Simulation summary

ordered PtGe0.5Si0.5, (100)-oriented film, about 7 Å thick (on the ordered crystal's own axes) | RPBE | WF: 4.60 eV
MoWN(110) surface (space group #10), 7.4 Å film | GGA-PBEsol | WF: 4.15 eV
ZrHf3CN3(11-20) surface (space group #160), 4.9 Å film | GGA-PBE | WF: 3.48 eV
ordered W0.5Mo0.5Te2, point defect As_Te (site 4 of 4) in a sheet, 4.17% As | GGA-PBEsol | WF: 4.41 eV
niobium diselenide (space group #194), free-standing 2D crystal, 1 layer | GGA-PBEsol | WF: 5.54 eV; vs observed: NbSe2 (P63/mmc): work function = 5.9 eV
ZrHf2Se4Te2 (space group #12), free-standing 2D crystal, 2 layers | PBE+D3(BJ) | WF: 4.98 eV
BiInAg(100) surface (space group #44), 8.0 Å film | RPBE | WF: 3.86 eV
WTl2Cl6(110) surface (space group #225), 7.1 Å film | GGA-PBEsol | WF: 4.55 eV
AlInAsSb(11-20) surface (space group #160), 5.9 Å film | DFT-LDA | WF: 4.42 eV
NiPtRu2(110) surface (space group #99), 5.7 Å film | r2SCAN meta-GGA | WF: 5.03 eV
epsilon-iron monosilicide(001) surface, 11.1 Å film | GGA-PBE (remark: doubtful) | WF: 4.63 eV
ordered NiSi0.5Ge0.5(010) surface (space group #26), 17.3 Å film | RPBE | WF: 4.17 eV
nickel nitride(11-20) surface (space group #182), 9.2 Å film | GGA-PBEsol | WF: 4.31 eV
beta-FeB (space group Pnma), (010) surface, 5.9 Å film | r2SCAN meta-GGA (remark: doubtful) | WF: 4.86 eV; vs observed: FeB (Pnma): work function = 3.6 eV
ordered ReSi0.5Ge0.5(001) surface (space group #4), 9.7 Å film | PBEsol+SOC | WF: 4.70 eV
NiPt2Co(110) surface (space group #47), 6.4 Å film | BLYP | WF: 4.74 eV